First-principles data

Experimentally, unstrained AgCaP (P-62m) has a volume of 19.93 Å³/atom (diffraction).
Task: estimate the PET-OMat-S (machine-learned potential) result for AgCaP (P6̄2m) (+0.5% uniaxial strain parallel to [0001]).
Answer: volume 20.3 Å³ per atom

Q: What does DFT (PBE) give for Zr₅HfN₆ (C2/m) (+1% uniaxial strain parallel to [001])?
A: The volume is 12.1 Å³ per atom.